According to RPBE, the (100) surface of Sr2Ru3O8 in C2/m (slab: large) has a ΔE_H (RPBE) of -0.322 eV.
At the r²SCAN+rVV10 level, Cs4TlBr6 in P4/mnc shows an energy separation to the next conduction band at the CBM of 0.16 eV, a smallest separation ΔE_min to the next band for near-edge hole states of 0.00 eV, a mh* along the lightest direction of 0.53 m_0, an effective hole mass mh* along the direction of largest mass of 6.80 m_0, an absolute VBM offset between spin channels of 0.00 eV and a VB1–VB2 splitting at the VBM of 0.15 eV.
At the HSE level, Sr2CdTeO6 in Fm-3m shows a calculated minimum vertical gap between the valence and conduction bands of 3.37 eV. In experiments on Sr2CdTeO6 (P21/c), the band gap is 3.8 eV (powder, diffuse reflectance).
According to r²SCAN, CsCu3O2 in P-3m1 has an E_f of -0.82 eV atom⁻¹.
At the r²SCAN level, the (110) surface of Sc3Ag4Al4 in Immm shows a work function Φ of 3.91 eV.
According to r²SCAN, the (10-2) surface of CaBi2Se4 in P2/m has an IP of 5.21 eV.
At the r²SCAN level, a neutral Lu vacancy in Lu2ZrO5 in P1 (Lu-rich) shows an E_f of 12.20 eV.
According to r²SCAN+rVV10, Na3CuSe2 in R-3c has a magnetic moment of 0.00 μB per atom.
According to r²SCAN+rVV10, rock-salt YS has an E_f of -2.31 eV atom⁻¹.
At the r²SCAN level, G-phase Hf6Co16Ge7 shows a magnetic moment of 0.00 μB per atom.
At the r²SCAN+rVV10 level, AgSn2Te3 in Immm shows a V/N of 28.6 A^3/atom.
According to r²SCAN, antifluorite K2O in Fm-3m has a V/N of 21.5 A^3/atom. In experiments on K2O (Fm-3m), the volume is 22.22 Å³/atom (diffraction).